Simulation summary

Within PET-OMAD-S (machine-learned potential), orthorhombic C3HfSi2 (#36) is found to have a bulk modulus of 192 GPa.
cubic manganese aluminum (MnAl) (#221) (lattice fixed to that of MnPt) was studied in WC (remark: doubtful), where its density of states within about 0.2 eV of the Fermi level equals 1.015 states/eV per atom, its mean Fermi velocity equals 2.904 10⁵ m/s and its spin polarisation near the Fermi level equals -20.42 %.
An atomically thin sheet of GePbS4Sn was studied in DFT-PBEsol (remark: doubtful), where its work function equals 6.16 eV.
rock salt indium phosphide was studied in PET-OMAD-S (machine-learned potential), where its formation energy equals -0.02 eV per atom. Measurements on InP (F-43m) find a formation enthalpy of -75 kJ/mol (298 K, thermochemical tables).
Within DFT-PBEsol, cubic gold (Au) (#225) is found to have a density of states within about 0.2 eV of the Fermi level of 0.284 states/eV per atom, a mean Fermi velocity of 13.35 10⁵ m/s, a shear modulus (Hill average) of 23.89 GPa, a Young's modulus (Hill average) of 68.59 GPa, an elastic constant C11 of 194.3 GPa and an elastic constant C12 of 167.8 GPa. When it is measured, the shear modulus is 27.6 GPa, the Young's modulus is 81 GPa (fcc), the C11 is 192.44 GPa (single crystal, 296.5 K) and the C12 is 163.1 GPa (fcc, 298 K).
orthorhombic titanium cobalt gold phosphide (Ti2CoAuP2) (#31) (lattice fixed to that of Mn2CoAuP2) was studied in DFT-PBE, where its calculated band gap equals 0.00 eV.
Within DFT-r2SCAN, orthorhombic silver nickel vanadium oxide (AgNiVO4) (#62) is found to have a largest spin moment on one atom of 1.680 μB.
Within DFT (LDA), cubic ScGd intermetallic (#221) (lattice fixed to that of AgGd) is found to have a mean distance to the nearest neighbour of 3.091 Å and a mean distance from the Sc site to its 8 nearest neighbours of 3.091 Å.
Within SevenNet-l3i5 (machine-learned potential), cubic nickel gallium carbide (Ni3GaC) (#221) is found to have a volume of 10.7 Å³ per atom.
Within DFT-PBE, monoclinic indium gold selenide (In3Au5Se4) (#12) (remark: doubtful) is found to have a density of states within about 0.4 eV of the Fermi level of 0.168 states/eV per atom.
Within DFT-PBEsol, monoclinic Li5O5Sb (#12) (-3% [001] uniaxial strain) is found to have an electron effective mass of 0.55 electron masses.
orthorhombic RuNiCo intermetallic (#44) was studied in DFT-PBE, where its volume equals 11.7 Å³ per atom.
TiTaVSi6 (P2) was studied in DFT-r2SCAN, where its lattice constant a equals 4.663 Å, its lattice constant b equals 6.478 Å, its lattice constant c equals 4.688 Å, its density equals 6.050 g/cm³, its mean distance to the nearest neighbour equals 2.514 Å and its β of the conventional cell equals 119.7 °.
Within LAK, zinc blende cadmium oxide (+1.5% (001) biaxial strain) (remark: doubtful: the gap is so narrow that the bands may be crossed or inverted) is found to have a calculated smallest direct gap of 0.130 eV. Experimentally, CdO (Fm-3m) has a smallest direct gap of 2.29 eV (polycrystal, optical, degenerate n-type, annealed at 1000 C, Burstein shifted, photocurrent spectroscopy).
Within mBJ, GeSc2Se2Te2 (I-4m2) is found to have a calculated smallest direct gap of 0.685 eV.
Within SCAN, trigonal Al3BiPSb (#156) is found to have a formation energy of -0.20 eV per atom.
monoclinic iridium platinum nickel silicide (IrPt2NiSi4) (#6) (+3% (100) biaxial strain) was studied in DFT-PBEsol, where its volume equals 14.5 Å³ per atom.
Within PET-OMat-S (machine-learned potential), orthorhombic CoGePd5Si2 (#38) is found to have a bulk modulus of 159 GPa.
RbAuSe (Cmcm) (+2.4% biaxial strain in the (100) plane) was studied in DFT-PBEsol, where its lattice constant a equals 6.756 Å, its lattice constant b equals 8.559 Å, its lattice constant c equals 6.955 Å, its density equals 5.969 g/cm³, its mean distance to the nearest neighbour equals 2.755 Å and its shortest distance from Se to its first shell of neighbours equals 2.426 Å. Experiment gives RbAuSe (Cmcm) a = 6.782, b = 8.332, c = 6.744 Å (diffraction, on the paper's own axes).
Within DFT-PBEsol, LiCuO2 (P3m1) is found to have a density of states within about 0.2 eV of the Fermi level of 1.103 states/eV per atom and a mean Fermi velocity of 1.259 10⁵ m/s.
monoclinic GdAgAl intermetallic (#11) was studied in PBE+U, where its magnetic moment equals 0.00 μB per atom.
Within DFT-PBE, orthorhombic Br5ClSb2 (#38) is found to have a hole mass (harmonic mean over directions) of 1.380 m_e.
α-Ti (P63/mmc) (+1.5% uniaxial strain along [0001]) was studied in DFT-PBEsol, where its volume equals 16.8 Å³ per atom. When unstrained Ti (P63/mmc) is measured, the volume is 17.64 Å³/atom (diffraction).
Within DFT-PBEsol, SnSi4Ge5 (I-4m2) (-1% uniaxial strain along [110]) is found to have a lattice constant a of 3.980 Å, a lattice constant c of 28.34 Å, a density of 4.397 g/cm³, a mean distance to the nearest neighbour of 2.425 Å, a shortest distance from Sn to its first shell of neighbours of 2.579 Å and a longest distance from Sn to its first shell of neighbours of 2.579 Å.